Calculated properties

HSE06@PBE predicts that the indium gallium aluminum phosphide InGaAlP3 (space group P3m1, #156) (+1% biaxial strain in the (10-10) plane) has a theoretical smallest direct gap of 1.932 eV.
DFT (PBE) predicts that BaFeF4 (space group Cmc21) (spins alternating (001) planes) has a theoretical smallest direct gap of 0.433 eV.
HSE06@PBE predicts that MgZnSSe (space group P3m1, #156) has a theoretical smallest direct gap of 3.146 eV.
GW (G₀W₀@PBE) predicts that tetragonal perovskite barium titanate (+0.75% biaxial strain in the (001) plane) has a theoretical smallest direct gap of 3.788 eV. In experiments on unstrained BaTiO3 (tetragonal, P4mm), the smallest direct gap is 3.05 eV (single crystal, 298 K, from k^2 extrapolation, optical absorption edge).
r2SCAN meta-GGA gives SnSi3O8 (space group Cmmm) (-2.4% uniaxial strain along [001]) a theoretical smallest direct gap of 4.800 eV.
GW (G₀W₀@PBE) predicts that ZnSiN2 (zinc silicon nitride) (space group P3m1, #156) (+1% uniaxial strain along [0001]) has a theoretical smallest direct gap of 1.690 eV.
HSE06 hybrid DFT gives the cadmium mercury selenide Cd4HgSe5 (space group I-4m2, #119) (+3% biaxial strain in the (100) plane) a theoretical smallest direct gap of 0.878 eV.
mBJ predicts that SiGe (space group Pmma, #51) (+3.6% shear strain between [010] and [100]) has a theoretical smallest direct gap of 1.162 eV.
HSE06 hybrid DFT gives the rubidium lead iodide RbPb2I5 (space group I4/mcm, #140) a theoretical smallest direct gap of 2.708 eV.
GW (G₀W₀@PBE) gives RbPb2PBr2 (space group P-6m2, #187) (+2% biaxial strain in the (0001) plane, other dimensions held) a theoretical smallest direct gap of 0.518 eV.
DFT (PBE) gives BaHI (space group P4/nmm) (+2.25% shear strain between [100] and [001]) a theoretical smallest direct gap of 3.264 eV.
HSE06@PBE gives the indium gallium phosphide InGaP2 (space group P3m1, #156) (+1.6% biaxial strain in the (0001) plane, other dimensions held) a theoretical smallest direct gap of 0.989 eV. As measured, unstrained Ga0.5In0.5P (alloy, F-43m) has a band gap of 1.9 eV (298 K, direct, disordered, lattice-matched to GaAs, spectroscopic ellipsometry).
HSE03 predicts that In2O3 (indium oxide) (space group Fdd2, #43) has a theoretical smallest direct gap of 1.664 eV. Experiment gives In2O3 (cubic, Ia-3) a band gap of 2.8 eV (direct).
GW (G₀W₀@PBE) predicts that Al2PAs (space group R3m, #160) (+1.2% biaxial strain in the (0001) plane) has a theoretical smallest direct gap of 2.783 eV.
B3LYP gives SrHfO3 (strontium hafnate) (space group R3m, #160) (at 20 GPa) a theoretical smallest direct gap of 6.075 eV. Experiment gives SrHfO3 (Pnma) a band gap of 6.1 eV (film, spectroscopic ellipsometry).
PBE0@PBE gives the magnesium zinc oxide MgZnO2 (space group P3m1, #156) (+3% biaxial strain in the (0001) plane) a theoretical smallest direct gap of 4.244 eV. As measured, MgZnO2 (alloy, P63mc) has a band gap of 4.5 eV (film).
HSE06@PBE predicts that LaB2O4Cl (space group P-1, #2) (at 12 GPa) has a theoretical smallest direct gap of 7.601 eV.
MS2 predicts that the tin silicide SnSi7 (space group P-43m, #215) (+0.5% biaxial strain in the (001) plane) has a theoretical smallest direct gap of 0.584 eV.
DFT (PBEsol) gives HfOSe (space group F-43m, #216) a theoretical smallest direct gap of 0.933 eV.
HSEsol gives ScAlO3 (scandium aluminate) (space group I4/mcm, #140) a theoretical smallest direct gap of 4.449 eV.
GW (G₀W₀@PBE) gives SrCaF4 (space group R-3m) (+1.5% biaxial strain in the (0001) plane) a theoretical smallest direct gap of 10.38 eV.
HSE03 predicts that the platinum palladium selenide PtPdSe4 (space group P21/c, #14) has a theoretical smallest direct gap of 1.123 eV.
HSE06@PBE predicts that the indium gallium aluminum arsenide InGaAl4As6 (space group C222, #21) (+2.4% biaxial strain in the (001) plane, other dimensions held) has a theoretical smallest direct gap of 1.516 eV.
HSE06 hybrid DFT predicts that γ-Ge3N4 (space group Fd-3m) has a theoretical smallest direct gap of 3.485 eV.